DFT-r2SCAN gives the point defect Si_In in ordered In0.5Ga0.5F3 in R-3 (1 in 4) a lattice parameter a of 5.094 Å, a lattice constant c of 13.73 Å, an avg. dopant–NN distance (6 neighbors) of 1.713 Å and a relative change in mean atomic volume of -0.976 %.
DFT-r2SCAN gives Mn substituting for Ta in TaNb2Al in P4/mmm (1 in 8) a lattice parameter a of 3.373 Å, a lattice constant c of 6.050 Å, an avg. dopant–NN distance (14 neighbors) of 2.987 Å and a relative change in mean atomic volume of -1.255 %.
DFT-HSE06 gives In4AlP3As2 in I-4m2 a lattice parameter a of 4.163 Å, a lattice constant c of 29.52 Å, a D_calc of 4.734 g/cm^3, a mean distance to the closest neighbouring atom of 2.531 Å and an avg. distance from In to its 4 NNs of 2.570 Å.
DFT-r2SCAN gives the point defect Pd_Ti in cubic titanium carbide (1 in 16) a lattice parameter a of 4.331 Å, an avg. dopant–NN distance (6 neighbors) of 2.201 Å and a relative change in mean atomic volume of 0.258 %.
DFT-r2SCAN predicts that Ni8Ge in I4/mmm has a lattice parameter a of 7.402 Å and a lattice constant c of 3.529 Å.
DFT-HSE06 gives the point defect Se_N (3-fold site) in P4N6O in Pnnm (1 in 24) a lattice parameter a of 6.176 Å, a lattice parameter b of 6.873 Å, a lattice constant c of 6.887 Å, an avg. dopant–NN distance (3 neighbors) of 2.368 Å and a relative change in mean atomic volume of 1.983 %.
DFT-PBEsol gives Rh substituting for Co (site 1 of 2) in MgCo6Zn6 in C2/m (1 in 12) a lattice parameter a of 9.601 Å, a lattice parameter b of 8.440 Å, a lattice constant c of 4.802 Å, an avg. dopant–NN distance (10 neighbors) of 2.541 Å and a relative change in mean atomic volume of 1.519 %.
r2SCAN+D3(BJ) gives HfSnSe4 in P-3m1 a lattice parameter a of 3.783 Å and a lattice constant c of 24.90 Å.
DFT-r2SCAN gives the point defect Nb_Ti in Ti2CAs in R-3m (1 in 14) a lattice parameter a of 3.247 Å, a lattice constant c of 17.72 Å, an avg. dopant–NN distance (3 neighbors) of 2.214 Å and a relative change in mean atomic volume of 0.663 %.
DFT-r2SCAN predicts that the point defect Lu_Mn in Heusler MnCo2Ge (1 in 8) has a lattice parameter a of 5.736 Å, an avg. dopant–NN distance (8 neighbors) of 2.565 Å and a relative change in mean atomic volume of 2.674 %.
DFT-r2SCAN predicts that Ga3Al3As2Sb4 in Pmm2 has a lattice parameter a of 4.238 Å, a lattice parameter b of 12.75 Å and a lattice constant c of 5.983 Å.
DFT-r2SCAN gives the point defect As_Se (6-fold site) in BaCu4Se3 in Cmcm (1 in 12) a lattice parameter a of 4.077 Å, a lattice parameter b of 15.17 Å, a lattice constant c of 10.32 Å, an avg. dopant–NN distance (6 neighbors) of 2.453 Å and a relative change in mean atomic volume of -0.334 %.
DFT-PBEsol predicts that MgAgAs-type TmAuSn has a lattice parameter a of 6.666 Å, a D_calc of 10.87 g/cm^3, a mean distance to the closest neighbouring atom of 2.886 Å and a smallest interatomic separation of 2.886 Å. Experiment gives it a = 6.591 Å (diffraction).
DFT-PBEsol gives CdSn2ZnTe4 in P-1 a lattice parameter a of 4.277 Å, a lattice parameter b of 7.394 Å, a lattice constant c of 7.435 Å, a D_calc of 6.937 g/cm^3, a mean distance to the closest neighbouring atom of 2.951 Å and an avg. distance from Cd to its 6 NNs of 3.007 Å.
DFT-PBEsol gives Zn8Se3Te5 in P3m1 a lattice parameter a of 4.171 Å and a lattice constant c of 27.40 Å.
DFT-r2SCAN gives Nb5Pt4Cu in P4/mmm a lattice parameter a of 2.798 Å and a lattice constant c of 20.32 Å.